With a hybrid's calculation of manganese's light (HSE06 ΔSCF on r2SCAN+U's structure, scaled to measurement), we obtain for nordenskiöldine (CaSn(BO₃)₂) a Mn²⁺ emission energy of 2.34 eV. With a hybrid's calculation of manganese's light (HSE06 ΔSCF on r2SCAN+U's structure, scaled to measurement), we obtain for tetragonal MgCl₂ (magnesium chloride) (I4̄2d) a Mn²⁺ emission energy of 2.32 eV.